Simulation summary

In experiments on BiK3S3 (P213), the volume is 30.13 Å³/atom (298 K, diffraction).
Task: estimate the r2SCAN+rVV10 result for BiK3S3 [P213].
Answer: V/N 29.4 Å^3/atom

Q: What does DFT (r2SCAN) give for Ru3Ir5P4 [P-43m]?
A: The V/N is 14.1 Å^3/atom.

When ZnWO4 (P2/c) is measured, the volume is 11.07 Å³/atom (293 K, diffraction).
Task: estimate the rev-vdW-DF2 result for ZnWO4 (zinc tungstate) [I-4].
Answer: V/N 24.3 Å^3/atom

When CaHBr (P4/nmm) is measured, the volume is 19.62 Å³/atom (diffraction).
Q: What does DFT (r2SCAN) give for PbFCl-type calcium hydride bromide?
A: The V/N is 20.1 Å^3/atom.

Measurements on HfNBr (Pmmn) find a volume of 21.12 Å³/atom (diffraction).
Task: estimate the r2SCAN+D4 result for alpha-hafnium nitride bromide.
Answer: V/N 21.4 Å^3/atom

Q: What does DFT (r2SCAN) give for ZrGaSi [Cmcm] (no spin)?
A: The V/N is 17.4 Å^3/atom.

Task: estimate the r2SCAN+rVV10 result for CdBe3Se4 [I-42m].
Answer: V/N 19.5 Å^3/atom

Task: estimate the DFT (r2SCAN) result for BCuSSe [Pna21].
Answer: V/N 15.5 Å^3/atom

Experiment gives Cs2SnCl6 (Fm-3m) a volume of 30.97 Å³/atom (diffraction).
Task: estimate the r2SCAN+rVV10 result for vacancy-ordered double perovskite cesium tin(IV) chloride [Fm-3m].
Answer: V/N 30.2 Å^3/atom

In experiments on YOF (R-3m), the volume is 13.10 Å³/atom (diffraction).
Task: estimate the r2SCAN+rVV10 result for YOF (yttrium oxyfluoride) [P-3m1].
Answer: V/N 13.2 Å^3/atom

Experiment gives CeRh3 (Pm-3m) a volume of 16.28 Å³/atom (diffraction).
Q: What does DFT (r2SCAN) give for CeRh3 [Pm-3m]?
A: The V/N is 16.4 Å^3/atom.

Task: estimate the DFT (r2SCAN) result for InN2Ta [P-6m2].
Answer: V/N 13.9 Å^3/atom

Q: What does r2SCAN+rVV10 give for inverse perovskite LiSrH3 [Pm-3m]?
A: The V/N is 10.8 Å^3/atom.

In the lab, NiCu2Zn (P4/mmm) shows a volume of 12.01 Å³/atom (diffraction).
Q: What does DFT (r2SCAN) give for NiCu2Zn [P4/mmm]?
A: The V/N is 11.5 Å^3/atom.

Measurements on LiO9P3Pb (P-1) find a volume of 12.63 Å³/atom (diffraction).
Task: estimate the DFT (r2SCAN) result for LiO9P3Pb [P-1].
Answer: V/N 12.7 Å^3/atom

Task: estimate the DFT (r2SCAN) result for AcC2Tc2 [Fddd].
Answer: V/N 15.0 Å^3/atom

In the lab, Mn2O5Sr2 (Pbam) shows a volume of 12.58 Å³/atom (diffraction).
Task: estimate the r2SCANh result for Mn2O5Sr2 [Pbam].
Answer: V/N 12.4 Å^3/atom

Task: estimate the DFT (r2SCAN) result for KLi5Nb6O12 [P-6m2].
Answer: V/N 10.0 Å^3/atom

Task: estimate the DFT (r2SCAN) result for Lu2Rh3Ge5 [C2/c] (no spin).
Answer: V/N 17.3 Å^3/atom

Q: What does DFT (r2SCAN) give for InNiY [P-62m]?
A: The V/N is 20.0 Å^3/atom.

Q: What does DFT (r2SCAN) give for Ac2O4Zn [I4/mmm]?
A: The V/N is 16.1 Å^3/atom.

Task: estimate the r2SCAN+rVV10 result for AlF4In [C2/c].
Answer: V/N 13.1 Å^3/atom

Task: estimate the DFT-PBE result for Al2Ba [Imma].
Answer: V/N 27.2 Å^3/atom

Q: What does DFT (r2SCAN) give for BMgPd3 [Pm-3m]?
A: The V/N is 14.4 Å^3/atom.